Calculated properties

RuCoAl$_2$ [P4/mmm] by SevenNet-0 (machine-learned potential) => bulk modulus 194 GPa
BiAs [F-43m] by PET-MAD-S 1.6 (machine-learned potential) => energy relative to the R3m structure 367.8 meV/atom
SrRuO3 [I4/mcm], -1.2% uniaxial strain along [100] by r²SCAN => density of states within about 0.2 eV of the Fermi level 0.249 states/eV per atom, spin polarisation near the Fermi level -85.74 %, largest spin moment on one atom 1.431 μB, energy relative to the unstrained cell 1.162 meV/atom, uniaxial stress, positive in tension -2.518 GPa [experiment: unstrained SrRuO3 (Pnma): ordered moment 1.4 μB (for Ru, neutron powder diffraction)]
MgMn$_2$Te$_3$ [P$\bar{3}$m1], in the unit cell of CdMn$_2$Te$_3$ by PBEsol => largest spin moment on one atom 4.115 μB
Sc$_2$In$_2$AlN$_5$ [R3m] by PET-OMAD-S+D3(BJ) (machine-learned potential) => volume 10.9 Å³/atom
FeNiN [P4/mmm], +1% biaxial strain in the (001) plane by PET-OMat-S (machine-learned potential) => energy relative to the unstrained cell 2.524 meV/atom, mean in-plane stress, positive in tension 4.204 GPa
monoclinic InGaO$_3$ [C2/m], +4.5% (010) biaxial strain, out-of-plane dimension fixed by HSE06@PBE => calculated band gap 2.78 eV [experiment: unstrained InGaO3 (β-Ga2O3 type, C2/m): band gap 3.3 eV (approximate)]
Hf$_3$Zr$_2$N$_5$ [R$\bar{3}$m], [010] axis strained uniaxially by +3% by PBE => lattice constant a 3.233 Å, lattice constant c 39.14 Å, density 10.89 g/cm³, mean distance to the nearest neighbour 2.258 Å, shortest distance from Hf to its first shell of neighbours 2.241 Å, longest distance from Hf to its first shell of neighbours 2.298 Å
SrTiO$_3$ [Amm2], +1.6% strain along [100], no Poisson relaxation by PBEsol => calculated smallest direct gap 2.240 eV [experiment: unstrained SrTiO3 (cubic perovskite): smallest direct gap 3.75 eV (298 K, Gamma-Gamma)]
BaHfGe2Cl [Cc], +1.2% uniaxial strain along [100] by PBE => volume 27.7 Å³/atom
Ta$_2$NbW$_2$C$_5$ [C2/m], [001] axis strained uniaxially by +0.75% by r²SCAN => longest distance from W to its first shell of neighbours 2.324 Å, mean transverse strain -0.224 %
Ta$_2$O$_5$ [Pbam] by LDA => calculated band gap 2.88 eV [experiment: Ta2O5 (Amm2): band gap 4.0 eV (powder, diffuse reflectance)]